PBE gives a (11-20) surface slab of calcium disilicide (thickness ≈ 8 Å, Cd substituted for the outermost Ca) (remark: doubtful) a DOS near E_F (about ±0.2 eV) of 0.250 states/eV per atom.

PBEsol predicts that a neutral Si vacancy in CoNi3Si8 (Pm-3m) (24-atom cell) has a mean outward displacement of first-shell atoms from the defect site of 0.035 Å and a maximum atomic displacement in the host lattice of 0.084 Å.

PBE predicts that a neutral O vacancy defect (Vac_O) (site 3 of 6) in MgCd3Zn2O6 (#156) (36-atom supercell, referenced to the pure elements) has an E_form of 3.19 eV.

PET-OMat-S (machine-learned potential) gives Fe (Fm-3m) a cell volume per atom of 10.3 A^3/atom. In the lab, it shows a volume of 11.58 Å³/atom (diffraction).

optB88-vdW predicts that 3C-carborundum (#216) has a Hill shear modulus of 195.6 GPa, a VRH Young's modulus of 448.5 GPa, a C11 of 392.9 GPa, a C12 of 120.8 GPa, a C44 of 249.5 GPa and a Poisson's ratio (Voigt–Reuss–Hill average) of 0.147. As measured, SiC (F-43m) has a shear modulus of 168 GPa (β, single crystal, unrelaxed, resolved on {111}<110> slip system, from measured elastic constants), a Young's modulus of 414 GPa (polycrystal, chemically vapor-deposited), a C11 of 390 GPa (cubic), a C12 of 142 GPa (β, single crystal, 298 K), a C44 of 256 GPa (zinc blende (3C, beta), quoted earlier experiment) and a Poisson's ratio of 0.17 (3C, 298 K, isotropic aggregate average from single-crystal elastic constants).

PBEsol gives Al3As2P (#9) (remark: doubtful) an electron effective mass m* of 0.31 m_0.

LDA predicts that the (111) surface plane of purple gold (Al2Au) (d_slab = 6.9 Å) has a vacuum work function of 4.60 eV.

PBEsol predicts that the (110) surface of Nb2CN (P4/mmm) (8.8 Å film) has a vacuum work function of 3.46 eV.